Computed values

orthorhombic CrCo5 (Amm2, orthorhombic), (010)-oriented surface, 3.7 Å thick | GGA-PBEsol (remark: doubtful) | work function φ 4.5 eV
tetragonal Sr5AgZn4 (P4/mmm, tetragonal), (110)-oriented surface, 10.7 Å thick | N12 | work function φ 2.4 eV
PdPb2 (I4/mcm), (100) surface, 13.8 Å film | rev-vdW-DF2 | work function φ 3.9 eV
tetragonal Hf4FeSi (P4/mcc, tetragonal), (101)-oriented surface, 8.2 Å thick | r²SCAN | work function φ 3.9 eV
Pt2Cu3Al2 (R3m), (11-20) surface, 4.1 Å film | GGA-PBEsol | work function φ 4.8 eV
tetragonal Ta5W4Pt (P4/mmm, tetragonal), (110)-oriented surface, 9.1 Å thick | HSE06 | work function φ 4.8 eV
LaAgPb, (11-20) film, about 7 Å thick, with Mg for the outermost Ag | r²SCAN | work function φ 3.5 eV
YPdAs, (100) film, about 14 Å thick (on the ordered crystal's own axes), with Lu for the outermost Y | GGA-PBEsol | work function φ 2.8 eV
rhombohedral V7W6 (R-3m, rhombohedral), (10-11)-oriented surface, 4.2 Å thick | SG4 | work function φ 4.2 eV
orthorhombic YFO (Pnma, orthorhombic), (100)-oriented surface, 11.1 Å thick | GGA-PBEsol | work function φ 4.2 eV
tetragonal MoPt5Cu4 (P4/mmm, tetragonal), (110)-oriented surface, 3.9 Å thick | HSE06 | work function φ 5.1 eV
L12 ScRh3, (311)-oriented surface, 3.5 Å thick | HSE06 | work function φ 3.9 eV
hexagonal ScCuIn (P-62m, hexagonal), (10-10)-oriented surface, 12.7 Å thick | GGA-PBEsol | work function φ 3.8 eV
orthorhombic HfCoSi2 (Cmcm, orthorhombic), (001)-oriented surface, 13.6 Å thick | GAM | work function φ 4.4 eV
tetragonal HfNi2B2 (I4/mmm, tetragonal), (100)-oriented surface, 5.1 Å thick | HSEsol | work function φ 4.3 eV
Fe (Fm-3m), (111) surface, 5.9 Å film | HSE06 (remark: doubtful: the run may have ended in a false, metastable or unconverged electronic or spin state) | work function φ 5.0 eV; vs experiment: Fe (Im-3m): work function 4.81 eV ((111) face)
tetragonal Mg2LaPt2 (I4/mmm, tetragonal), (100)-oriented surface, 10.2 Å thick | r2SCAN+SOC | work function φ 3.5 eV
tetragonal Zr3TiRh4 (P4/mmm, tetragonal), (110)-oriented surface, 11.0 Å thick | r²SCAN | work function φ 4.0 eV
orthorhombic Zr3ZnO (Cmcm, orthorhombic), (110)-oriented surface, 12.9 Å thick | r²SCAN | work function φ 3.4 eV
V2RhPd2 (I4/mmm), (110) surface, 3.8 Å film | r2SCAN+SOC | work function φ 4.7 eV
RhCo3 (P63/mmc), (0001) surface, 8.1 Å film | HSE03 (remark: doubtful: the cells may be in different spin or electronic states, so their differences needn't come from the stated change) | work function φ 4.5 eV
tetragonal Mg2ScCu (I4/mmm, tetragonal), (100)-oriented surface, 4.5 Å thick | r²SCAN | work function φ 3.4 eV
monoclinic Ge3Se4 (C2/m, monoclinic), (110)-oriented surface, 7.1 Å thick | GGA-PBEsol | work function φ 5.0 eV
tetragonal Sc2PdAg (P4/mmm, tetragonal), (110)-oriented surface, 11.7 Å thick | r²SCAN | work function φ 3.5 eV